{"compound": "La2Y2Lu2O9", "space_group": "P3m1", "method": "MACE-MPA-0 (machine-learned potential)", "elastic stiffness constant C11 [GPa]": 190.8, "elastic stiffness constant C12 [GPa]": 145.8, "elastic stiffness constant C13 [GPa]": 88.85, "elastic stiffness constant C33 [GPa]": 162.7, "elastic stiffness constant C44 [GPa]": 63.92}
{"compound": "Cs5NaSe3", "space_group": "P-62m, No. 189", "method": "PET-MAD-S 1.6 (machine-learned potential)", "elastic stiffness constant C11 [GPa]": 34.31, "elastic stiffness constant C12 [GPa]": 18.56, "elastic stiffness constant C13 [GPa]": -6.05, "elastic stiffness constant C33 [GPa]": 14.35, "elastic stiffness constant C44 [GPa]": -5.13}
{"compound": "fcc tantalum metal", "method": "SCAN", "remark": "doubtful: the cell is unstable against strain in DFT", "elastic stiffness constant C11 [GPa]": 82.12, "elastic stiffness constant C12 [GPa]": 260.0, "elastic stiffness constant C44 [GPa]": 30.01}
{"compound": "Ca4SbI5", "space_group": "I4/mmm, No. 139", "method": "PET-OMAD-S+D3(BJ) (machine-learned potential)", "remark": "doubtful: the cell is unstable against strain in DFT", "elastic stiffness constant C11 [GPa]": 75.63, "elastic stiffness constant C12 [GPa]": 6.70, "elastic stiffness constant C13 [GPa]": 3.09, "elastic stiffness constant C33 [GPa]": 36.65, "elastic stiffness constant C44 [GPa]": -2.21}
{"compound": "zirconium diselenide", "space_group": "Fm-3m, No. 225", "method": "MACE-MPA-0 (machine-learned potential)", "elastic stiffness constant C11 [GPa]": 105.7, "elastic stiffness constant C12 [GPa]": 63.03, "elastic stiffness constant C44 [GPa]": -6.44}
{"compound": "HfSi5N8", "space_group": "I-4, No. 82", "method": "MACE-MPA-0 (machine-learned potential)", "elastic stiffness constant C11 [GPa]": 179.1, "elastic stiffness constant C12 [GPa]": 323.6, "elastic stiffness constant C13 [GPa]": 180.8, "elastic stiffness constant C33 [GPa]": 281.2, "elastic stiffness constant C44 [GPa]": 115.0}
{"compound": "CdMn2SiO6", "space_group": "P-3m1", "method": "MACE-MPA-0 (machine-learned potential)", "remark": "not the ground state", "elastic stiffness constant C11 [GPa]": 131.0, "elastic stiffness constant C12 [GPa]": 161.4, "elastic stiffness constant C13 [GPa]": 107.6, "elastic stiffness constant C33 [GPa]": 289.3, "elastic stiffness constant C44 [GPa]": 42.83}
{"compound": "RuPt2NiSi2", "space_group": "R-3m, No. 166", "method": "PET-OMat-S (machine-learned potential)", "elastic stiffness constant C11 [GPa]": 143.1, "elastic stiffness constant C12 [GPa]": 145.6, "elastic stiffness constant C13 [GPa]": 145.7, "elastic stiffness constant C33 [GPa]": 253.2, "elastic stiffness constant C44 [GPa]": 82.99}
{"compound": "potassium hexachlorotungstate(IV)", "space_group": "Fm-3m, No. 225", "method": "PET-MAD-S 1.6 (machine-learned potential)", "elastic stiffness constant C11 [GPa]": 12.01, "elastic stiffness constant C12 [GPa]": 18.73, "elastic stiffness constant C44 [GPa]": -1.37}
{"compound": "half-Heusler MnPdSb", "space_group": "F-43m, No. 216", "method": "CHGNet 0.3.0 (machine-learned potential)", "elastic stiffness constant C11 [GPa]": 91.23, "elastic stiffness constant C12 [GPa]": 91.56, "elastic stiffness constant C44 [GPa]": -7.22}
{"compound": "NiCu2Ti", "space_group": "F-43m, No. 216", "method": "SevenNet-0 (machine-learned potential)", "elastic stiffness constant C11 [GPa]": 140.6, "elastic stiffness constant C12 [GPa]": 151.9, "elastic stiffness constant C44 [GPa]": 33.47}
{"compound": "Cd2AsCl", "space_group": "R-3m, No. 166", "method": "MACE-MPA-0 (machine-learned potential)", "elastic stiffness constant C11 [GPa]": 52.37, "elastic stiffness constant C12 [GPa]": 40.14, "elastic stiffness constant C13 [GPa]": 26.64, "elastic stiffness constant C33 [GPa]": 65.98, "elastic stiffness constant C44 [GPa]": -0.28}
{"compound": "Sm2TiAlO6", "space_group": "R-3, No. 148", "method": "SevenNet-0 (machine-learned potential)", "elastic stiffness constant C11 [GPa]": 248.0, "elastic stiffness constant C12 [GPa]": 163.3, "elastic stiffness constant C13 [GPa]": 106.8, "elastic stiffness constant C33 [GPa]": 237.0, "elastic stiffness constant C44 [GPa]": -6.61}
{"compound": "Cu2PbGeS4", "space_group": "I-4, No. 82", "method": "PET-MAD-S 1.6 (machine-learned potential)", "remark": "doubtful: the cell is unstable against strain in DFT", "elastic stiffness constant C11 [GPa]": 74.05, "elastic stiffness constant C12 [GPa]": 52.25, "elastic stiffness constant C13 [GPa]": 55.73, "elastic stiffness constant C33 [GPa]": 76.83, "elastic stiffness constant C44 [GPa]": -29.10}
{"compound": "ZrS2", "space_group": "Fm-3m", "method": "LDA", "elastic stiffness constant C11 [GPa]": 234.2, "elastic stiffness constant C12 [GPa]": 74.59, "elastic stiffness constant C44 [GPa]": -8.29}
{"compound": "HgZrN2", "space_group": "R-3m", "method": "MACE-MPA-0 (machine-learned potential)", "elastic stiffness constant C11 [GPa]": 252.8, "elastic stiffness constant C12 [GPa]": 146.9, "elastic stiffness constant C13 [GPa]": 105.4, "elastic stiffness constant C33 [GPa]": 187.4, "elastic stiffness constant C44 [GPa]": -76.08}
{"compound": "Pt2MnGa", "space_group": "Fm-3m, No. 225", "method": "PBEsol", "remark": "doubtful: the cell is unstable against strain in DFT", "elastic stiffness constant C11 [GPa]": 153.2, "elastic stiffness constant C12 [GPa]": 224.6, "elastic stiffness constant C44 [GPa]": 81.79}
{"compound": "InIr", "space_group": "Pm-3m", "method": "PBE", "remark": "doubtful: the cell is unstable against strain in DFT", "elastic stiffness constant C11 [GPa]": 146.5, "elastic stiffness constant C12 [GPa]": 189.1, "elastic stiffness constant C44 [GPa]": 80.79}
{"compound": "TaRuZn2", "space_group": "Fm-3m, No. 225", "method": "PBE", "remark": "doubtful: the cell is unstable against strain in DFT", "elastic stiffness constant C11 [GPa]": 151.0, "elastic stiffness constant C12 [GPa]": 197.2, "elastic stiffness constant C44 [GPa]": 134.8}
{"compound": "ZnSnO2", "space_group": "P4mm, No. 99", "method": "SevenNet-l3i5+D3(BJ) (machine-learned potential)", "remark": "doubtful: the cell is unstable against strain in DFT", "elastic stiffness constant C11 [GPa]": 98.25, "elastic stiffness constant C12 [GPa]": 75.38, "elastic stiffness constant C13 [GPa]": 7.90, "elastic stiffness constant C33 [GPa]": 15.99, "elastic stiffness constant C44 [GPa]": -4.05}
{"compound": "Li2FeO2", "space_group": "P-3m1", "method": "CHGNet 0.3.0 (machine-learned potential)", "elastic stiffness constant C11 [GPa]": 105.5, "elastic stiffness constant C12 [GPa]": 79.91, "elastic stiffness constant C13 [GPa]": 47.04, "elastic stiffness constant C33 [GPa]": 112.2, "elastic stiffness constant C44 [GPa]": 10.21}
{"compound": "cesium iodide", "space_group": "P6_3/mmc, No. 194", "system": "P = 1 GPa", "method": "PBE+D3", "elastic stiffness constant C11 [GPa]": 12.48, "elastic stiffness constant C12 [GPa]": 11.98, "elastic stiffness constant C13 [GPa]": 10.56, "elastic stiffness constant C33 [GPa]": 21.36, "elastic stiffness constant C44 [GPa]": 8.38}
{"compound": "TiGe", "space_group": "F-43m, No. 216", "method": "SevenNet-l3i5 (machine-learned potential)", "remark": "doubtful: the cell is unstable against strain in DFT", "elastic stiffness constant C11 [GPa]": 38.59, "elastic stiffness constant C12 [GPa]": 35.57, "elastic stiffness constant C44 [GPa]": -1.07}
{"compound": "Ba2Ag2CTe", "space_group": "P-6m2, No. 187", "method": "PET-OMAD-S (machine-learned potential)", "elastic stiffness constant C11 [GPa]": 39.21, "elastic stiffness constant C12 [GPa]": 115.0, "elastic stiffness constant C13 [GPa]": 22.37, "elastic stiffness constant C33 [GPa]": 48.44, "elastic stiffness constant C44 [GPa]": 20.47}
{"compound": "PtAgCu2", "space_group": "P4/mmm, No. 123", "method": "PET-OMAD-S (machine-learned potential)", "elastic stiffness constant C11 [GPa]": 284.2, "elastic stiffness constant C12 [GPa]": 57.04, "elastic stiffness constant C13 [GPa]": 153.8, "elastic stiffness constant C33 [GPa]": 220.2, "elastic stiffness constant C44 [GPa]": 92.23}
{"compound": "PdCuAl2", "space_group": "P-3m1, No. 164", "method": "PET-OMAD-S (machine-learned potential)", "elastic stiffness constant C11 [GPa]": 82.99, "elastic stiffness constant C12 [GPa]": 124.1, "elastic stiffness constant C13 [GPa]": 93.53, "elastic stiffness constant C33 [GPa]": 184.9, "elastic stiffness constant C44 [GPa]": 59.11}
{"compound": "Fe4Co3", "space_group": "R-3m, No. 166", "method": "MACE-MPA-0 (machine-learned potential)", "elastic stiffness constant C11 [GPa]": 240.6, "elastic stiffness constant C12 [GPa]": 107.6, "elastic stiffness constant C13 [GPa]": 68.28, "elastic stiffness constant C33 [GPa]": 252.3, "elastic stiffness constant C44 [GPa]": 22.59}
{"compound": "AlHf2TaO8", "space_group": "I-4, No. 82", "method": "MACE-MPA-0 (machine-learned potential)", "elastic stiffness constant C11 [GPa]": 388.4, "elastic stiffness constant C12 [GPa]": 189.7, "elastic stiffness constant C13 [GPa]": 103.2, "elastic stiffness constant C33 [GPa]": 314.7, "elastic stiffness constant C44 [GPa]": -21.61}
{"compound": "B2 TiRh", "space_group": "Pm-3m", "method": "WC", "remark": "doubtful: the cell is unstable against strain in DFT", "elastic stiffness constant C11 [GPa]": 171.3, "elastic stiffness constant C12 [GPa]": 225.7, "elastic stiffness constant C44 [GPa]": 65.78}
{"compound": "β′-ZnAg", "lab value": "C11 = 101.9 GPa (ultrasonic pulse-echo data of Matsuo 1980), C44 = 54.8 GPa (ultrasonic pulse-echo data of Matsuo 1980)", "method": "SevenNet-0 (machine-learned potential)", "elastic stiffness constant C11 [GPa]": 83.59, "elastic stiffness constant C12 [GPa]": 90.00, "elastic stiffness constant C44 [GPa]": 18.91}
{"compound": "CdSnSSe", "space_group": "R3m, No. 160", "system": "fixed PbSnSSe cell", "method": "PBEsol", "elastic stiffness constant C11 [GPa]": 39.27, "elastic stiffness constant C12 [GPa]": 23.40, "elastic stiffness constant C13 [GPa]": -9.91, "elastic stiffness constant C33 [GPa]": -5.04, "elastic stiffness constant C44 [GPa]": -13.27}
{"compound": "Rb5PI2", "space_group": "P4/mmm, No. 123", "method": "PET-MAD-S 1.6 (machine-learned potential)", "remark": "doubtful: it relaxed to a cell whose proportions differ from the given one's by over 8%", "elastic stiffness constant C11 [GPa]": 15.15, "elastic stiffness constant C12 [GPa]": -2.68, "elastic stiffness constant C13 [GPa]": 1.58, "elastic stiffness constant C33 [GPa]": 3.85, "elastic stiffness constant C44 [GPa]": 0.16}